{"formula": "ZrMoS4", "sg": "P-6m2", "xc": "revTPSS", "remark": "doubtful", "average DOS within approximately ±0.2 eV of the Fermi level [states/eV per atom]": 0.182}
{"formula": "CrTiCN", "sg": "Cm", "case": "+3.6% uniaxial strain along [010], other dimensions held", "xc": "revPBE", "net magnetization [μB/atom]": 0.00}
{"formula": "Co2AgCu2", "sg": "R-3m", "xc": "MACE-MPA-0 (machine-learned potential)", "G_H [GPa]": 47.88, "Hill Young's modulus E_H [GPa]": 127.9, "elastic stiffness constant C11 [GPa]": 226.5, "elastic stiffness constant C12 [GPa]": 105.9, "elastic stiffness constant C13 [GPa]": 74.14, "elastic stiffness constant C33 [GPa]": 209.5}
{"formula": "GeSc2Se2Te2", "sg": "I-4m2", "case": "+2% biaxial strain in the (001) plane", "xc": "PET-OMat-S (machine-learned potential)", "strain energy E_s [meV/atom]": 8.250, "mean in-plane normal stress in the tension-positive convention [GPa]": 2.358}
{"formula": "CoSi", "sg": "P213", "case": "on the lattice of RhSi", "xc": "DFT (PBEsol)", "polycrystalline longitudinal sound velocity [km s⁻¹]": 4.281, "aggregate shear-wave velocity V_S [km s⁻¹]": 3.126, "Debye temperature Θ_D from the average sound velocity [K]": 429.8, "experiment": "unstrained CoSi (P213): Debye temperature 510 K (calorimetric)"}
{"formula": "rock-salt AgCl", "sg": "Fm-3m", "xc": "DFT-LDA", "volume per atom [A^3/atom]": 19.2, "experiment": "volume 21.33 Å³/atom (diffraction)"}
{"formula": "Ga2B2N3P", "sg": "P-6m2", "xc": "rev-vdW-DF2", "volume per atom [A^3/atom]": 14.6}
{"formula": "ZrWN2", "sg": "P-6m2", "case": "at 7.5 GPa", "xc": "DFT (PBE)", "volume per atom [A^3/atom]": 10.8}
{"formula": "B2 FeAl", "case": "-1% uniaxial strain along [001]", "xc": "DFT (PBEsol)", "lowest optical phonon frequency at Γ (imaginary shown as negative) [cm⁻¹]": 360.0}
{"formula": "MgAl2CGe", "sg": "P3m1", "case": "-2.4% uniaxial strain along [0001]", "xc": "SCAN", "calculated VBM–CBM gap [eV]": 0.00}
{"formula": "Ti3CoSi3Ge", "sg": "Pm", "xc": "DFT (PBE)", "ΔE_f [eV atom⁻¹]": -0.51}
{"formula": "MgEu", "sg": "Pm-3m", "case": "-1% uniaxial strain along [001]", "xc": "DFT (PBE)", "average v_F [10⁵ m/s]": 2.287, "maximum spin magnetic moment on a single atom [Bohr magnetons]": 6.606, "strain energy E_s [meV/atom]": 0.301, "σ_uniaxial (tensile > 0) [GPa]": -0.203}
{"formula": "PbGeC2", "sg": "P-4m2", "case": "+1% uniaxial strain along [110]", "xc": "DFT (PBEsol)", "remark": "without LO-TO splitting", "maximum zone-center phonon frequency (no LO-TO splitting) [cm⁻¹]": 628}
{"formula": "Sn2SSe3", "sg": "P-6m2", "xc": "optB88-vdW", "average DOS within approximately ±0.4 eV of the Fermi level [states/eV per atom]": 0.418}
{"formula": "W2NbCrN4", "sg": "P3m1", "case": "+2% biaxial strain in the (0001) plane", "xc": "PET-OMat-S (machine-learned potential)", "volume per atom [A^3/atom]": 10.4}
{"formula": "ScTaO4", "sg": "Pmn21", "xc": "SevenNet-l3i5 (machine-learned potential)", "volume per atom [A^3/atom]": 19.9}
{"formula": "Y5Si3C", "sg": "P63/mcm", "case": "+1.2% uniaxial strain along [1-100]", "xc": "r2SCAN meta-GGA", "calculated VBM–CBM gap [eV]": 0.00}
{"formula": "TaMoS4", "sg": "P-6m2", "case": "+1.5% biaxial strain in the (0001) plane", "xc": "PBE+D3(BJ)", "volume per atom [A^3/atom]": 18.5}
{"formula": "In2O3", "sg": "Pbcn", "case": "-0.5% biaxial strain in the (100) plane", "xc": "DFT (PBE)", "effective mass of electrons [m_0]": 0.13, "experiment": "unstrained In2O3 (Ia-3): electron mass 0.3 m_e (density-of-states)"}
{"formula": "alpha-NaFeO2-type KBiS2", "xc": "SCAN", "calculated direct band gap [eV]": 1.897, "experiment": "KBiS2 (alloy, Fm-3m): band gap 1.23 eV (diffuse reflectance)"}
{"formula": "ordered Ta1.5Nb0.5S5", "sg": "Pmm2", "xc": "revPBE", "volume per atom [A^3/atom]": 24.9}
{"formula": "NbO2", "case": "2D sheet, +0.5% biaxial strain in its plane", "xc": "MS2", "work function [eV]": 7.03}
{"formula": "Cs2AgAsI6", "sg": "Fm-3m", "case": "at 2 GPa", "xc": "DFT (PBE)", "lattice parameter a [angstrom]": 11.53, "D_calc [g/cm^3]": 5.239, "average nearest-neighbor distance [angstrom]": 3.101, "mean distance between the cesium site and the 12 closest atoms [angstrom]": 4.078}
{"formula": "HfGe2SiO8", "sg": "Pmm2", "case": "on the lattice of HfGe2TiO8", "xc": "PBE+D3(BJ)", "calculated VBM–CBM gap [eV]": 1.83}